| crystal | symmetry | case | functional | calculated largest eigenvalue gap in the neighborhood of the Fermi level [eV] | calculated E_gap (HOMO-LUMO) [eV] | expt. |
|---|---|---|---|---|---|---|
| titania-II | Pbcn, No. 60 | titanium-site cobalt (Co_Ti), 25% Co | optPBE-vdW | 0.344 | 0.000 | TiO2 (Pbcn): band gap = 3.18 eV (powder, nanostructure, valence-loss EELS and UV-VIS diffuse reflectance) |